Calculated properties

compound & symmetry & system & theory & remark & calculated Eg^dir [eV] & measured \\
\hline
Cs3TaO8 (cesium tantalum oxide) & I-42m & +3% biaxial strain in (110), no Poisson relaxation & PBE & - & 3.208 & - \\
ScIn2BN4 & Cm & - & HSEsol & - & 1.524 & - \\
Mg2ZnO3 (magnesium zinc oxide) & P-3m1 & -0.75% biaxial strain parallel to (0001) & GW (G0W0 from PBE) & - & 5.224 & - \\
HfZn2SiO6 & R3 & - & HSE06@PBE & - & 5.397 & - \\
Ga8P5As3 & Pm & +1.5% biaxial strain parallel to (100) & HSE06@PBE & - & 1.506 & - \\
wurtzite CdSe & - & - & GW (G0W0 from PBE) & - & 1.124 & band gap 1.7 eV (300 K) \\
WSeS & P-3m1 & +2.4% [1-100] uniaxial strain & vdW-DF-C09 & - & 0.930 & WSeS (alloy, P63/mmc): optical gap 1.77 eV (1 layer, micro-photoluminescence peak) \\
NaLiNb2O6 & R3 & - & PBE0@PBE & - & 5.790 & - \\
orthorhombic ZnSiN2 & - & - & PBE0@PBE & - & 5.647 & - \\
SiSe2 & C2 & +2% biaxial strain in the (001) plane & PBE & - & 1.465 & - \\
Mo4S7Se & P3m1 & external pressure of 4 GPa & LDA & - & 1.391 & - \\
MoWS2Se2 & P3m1 & +2% [11-20] uniaxial strain & GFN1-xTB (tight binding) & - & 1.187 & MoWS2Se2 (alloy, P63/mmc): optical gap 1.74 eV (nanostructure, UV-Vis absorbance) \\
Sc2AlGaO6 (scandium aluminum gallium oxide) & Cm & - & WC & - & 3.901 & - \\
LaBiAl2O6 (lanthanum bismuth aluminum oxide) & R32 & - & HSE06 & - & 3.837 & - \\
SiO2 & P6422 & - & PBE0@PBE & - & 8.415 & SiO2 (P42/mnm): optical gap 8.75 eV (single crystal, 290 K, optical absorption threshold) \\
Sr2PbTi3O9 (strontium lead titanium oxide) & P4/mmm & +1% biaxial strain parallel to (001) & HSE06 & - & 3.444 & - \\
TiWO5 (titanium tungsten oxide) & Pmn21 & +1% biaxial strain in (001), no Poisson relaxation & HSEsol & - & 3.338 & - \\
monoclinic NbAlO4 & - & - & HSE06@PBE & - & 5.816 & - \\
RbBiF4 (rubidium bismuth fluoride) & R-3m & constrained to the KBiF4 lattice & PBEsol & - & 4.570 & - \\
InGa3Se4 & P3m1 & - & PBE0 & - & 2.058 & - \\
Ga2TeSe & P-6m2 & external pressure of 1 GPa & HSE06@PBE & - & 0.696 & GaTe0.5Se0.5 (alloy, monoclinic, C2/m): band gap 1.8 eV (nanostructure, photoluminescence) \\
CdI2-type HfS2 & - & -2% biaxial strain parallel to (0001) & GW (G0W0 from PBE) & - & 2.606 & - \\
Pt2Sn2S7Se & Cm & -1.5% [100] uniaxial strain & r2SCAN+rVV10 & - & 1.559 & - \\
boehmite (HAlO2) & Cmc21 & +1.6% biaxial strain in (010), no Poisson relaxation & HSE06@PBE & - & 7.039 & - \\
Sr3Ti2SnO9 (strontium titanium tin oxide) & P4/mmm & - & r2SCAN & - & 2.654 & - \\
β-Hg3K2Ge2S8 & - & +3% strain along the [100] axis, no transverse cell relaxation & HSE06@PBE & - & 3.078 & - \\
cinnabar-type HgTe & - & external pressure of 1 GPa & HSE06 & - & 0.985 & HgTe (F-43m) at ambient pressure: band gap 0.0 eV (300 K) \\
CdZn3S3Se & P3m1 & +1.5% biaxial strain in the (0001) plane & vdW-DF & - & 1.201 & - \\
InAlSb2 (indium aluminum antimonide) & P3m1 & - & r2SCAN+D3(BJ) & - & 0.926 & - \\
Al3PAsSb & Cm & +1.5% biaxial strain parallel to (001) & PBE0 & - & 2.221 & - \\
Zn3CdSe2Te2 & Pm & external pressure of 1 GPa & LDA & - & 0.642 & - \\
Mo3WS3Se5 & P3m1 & -2.4% biaxial strain parallel to (0001) & GFN1-xTB (tight binding) & doubtful: it relaxed to a cell whose proportions differ from the given one's by over 8% & 0.928 & - \\